At the PET-OMat-S (machine-learned potential) level, TiTaN in Cmmm shows a lowest zone-center optical phonon frequency (negative if imaginary) of 67.65 cm⁻¹. At the optB88-vdW level, NbP in I41md shows a bulk modulus K of 184 GPa. Experiment gives it a bulk modulus of 207 GPa (synchrotron XRD in a diamond anvil cell). According to BLYP, Ga3Sn in Cm has a density of electronic states g(E) within roughly 0.2 eV on either side of the Fermi level of 0.356 states/eV per atom. At the HSE06@PBE level, zinc blende ZnO (+1% biaxial strain in the (111) plane) shows a computed band-gap energy of 2.29 eV. Experiment gives unstrained ZnO (zinc blende, F-43m) a band gap of 3.27 eV. At the PBE level, Sn$_{2}$SSe in R$\bar{3}$m shows a V/N of 26.4 Å3/atom. According to WC, antiferrodistortive SrTiO$_{3}$ has a V/N of 11.8 Å3/atom. Measurements on it find a volume of 11.84 Å³/atom (diffraction). According to LDA, In3As2Sb in P3m1 has a computed band-gap energy of 0.00 eV. According to PBEsol, W$_{2}$MoO$_{9}$ in Cmmm (+3% biaxial strain in the (001) plane) has a V/N of 15.9 Å3/atom. According to PBEsol, Mg$_{3}$Cd$_{2}$Zn$_{3}$Te$_{8}$ in Cmm2 has a conduction-band effective mass of 0.11 m0. According to PBE, GeSi$_{4}$ in C2/m (+2% uniaxial strain along [010]) has a reciprocal of the direction-averaged inverse hole effective mass of 0.211 m0, an E$_{strained}$ − E$_{unstrained}$ of 3.798 meV atom⁻¹ and a stress along the uniaxial loading direction (positive for tension) of 2.899 GPa. At the rSCAN level, GaAlAs$_{2}$ in Pmc2$_{1}$ (remark: doubtful: the cell isn't fully relaxed) shows a V/N of 22.8 Å3/atom. At the PBEsol level, cubic Fe$_{3}$O$_{4}$ (+1.6% biaxial strain in the (001) plane) shows a magnetic moment per atom of 0.57 μB/atom. Experimentally, unstrained Fe3O4 (inverse spinel, Fd-3m) has a saturation moment per atom of 0.586 μB (low temperature).